[r2SCAN meta-GGA] BaSi6N8O (Imm2, #44), -3.6% biaxial strain in the (001) plane, other dimensions held: static k value = 10.4
[r²SCAN+D4] Ag3In2GaO6 (C2/m, #12) (remark: doubtful): static k value = 9.2
[r²SCAN+D3(BJ)-ATM] LaBi2O4Br (P4/mmm, #123), -1.6% uniaxial strain along [100]: static k value = 28.7
[r2SCAN meta-GGA] CsTlO2 (R-3m, #166), -2.25% biaxial strain in the (0001) plane, other dimensions held: static k value = 14.5
[r2SCAN meta-GGA] In2Al3N5 (R3m), at 20 GPa: static k value = 8.7
[r²SCAN+D3(BJ)-ATM] CsAuZnTe2 (Cmme, #67): static k value = 10.3
[r2SCAN meta-GGA] LiNbOsSi (F-43m, #216): static k value = 39.3
[DFT (PBEsol)] CdHfN2 (R-3m, #166), -1.6% biaxial strain in the (0001) plane (remark: doubtful: two programs disagree under PBEsol): static k value = 56.0
[r2SCAN meta-GGA] ZnHfO3 (R3c, #161), +1.5% uniaxial strain along [1-100], other dimensions held: static k value = 32.3
[DFT (PBEsol)] Cd4ZnS4Se (R3m, #160), +1.2% biaxial strain in the (0001) plane (remark: doubtful): static k value = 10.3
[r2SCAN meta-GGA] Ba2TlSbO6 (I4/m) (remark: doubtful): static k value = 21.2
[DFT (PBEsol)] Mg2HfGe3O10 (Cm, #8): static k value = 12.5
[DFT (PBEsol)] LiTl2AlF6 (Fm-3m, #225) (remark: doubtful: two programs disagree under PBEsol): static k value = 25.0
[r²SCAN+D3(BJ)] AcAgOSe (P4/nmm), +1.5% biaxial strain in the (110) plane: static k value = 19.5
[r²SCAN+D3(BJ)] YScO3 (yttrium scandate) (Pnma, #62): static k value = 25.4 [experimental value: YScO3 (amorphous): static permittivity 17 (film)]
[DFT (PBEsol)] Sr2TlInBr6 (R3, #146): static k value = 10.1
[r2SCAN meta-GGA] HgGeF6 (R-3, #148): static k value = 7.1
[DFT (PBEsol)] Rb2TeO4 (I4/mmm): static k value = 14.9
[DFT (PBEsol)] BaCu2SiSe2Te2 (C2, #5) (remark: doubtful): static k value = 13.3
[DFT (PBEsol)] GaAl3P3As (Pmm2, #25): static k value = 11.3
[DFT (PBEsol)] RbAuF6 (R-3m, #166): static k value = 5.6
[DFT (PBEsol)] 2H-SiC (P63mc), +1.5% shear strain between [1-100] and [11-20]: static k value = 10.7 [experimental value: unstrained SiC (α, P63mc): static permittivity 9.7 (298 K, DC)]
[r2SCAN meta-GGA] ZnHgO2 (C2/c), -1.5% biaxial strain in the (001) plane (remark: doubtful): static k value = 13.6
[DFT (PBEsol)] TiSi4C5 (I-4, #82): static k value = 14.3
[DFT (PBEsol)] Mg2HfO4 (Imma, #74): static k value = 13.0
[r2SCAN meta-GGA] BaBeAsH (P3m1): static k value = 14.0
[r2SCAN meta-GGA] CsRbTeF6 (P3, #143), +0.5% biaxial strain in the (0001) plane: static k value = 8.2
[r2SCAN meta-GGA] K2ThCu2S4 (C2/m, #12) (remark: doubtful): static k value = 10.9
[r2SCAN meta-GGA] BaLa2ZnO5 (I4/mcm, #140): static k value = 31.0 [experimental value: static permittivity 20.3 (polycrystal, microwave dielectric measurement)]
[r2SCAN meta-GGA] RbTlSe (R3m, #160): static k value = 9.4
[DFT (PBEsol)] Sc2MgS4 (R3m, #160): static k value = 20.0
[r2SCAN meta-GGA] In2TeS (Pmn21): static k value = 15.5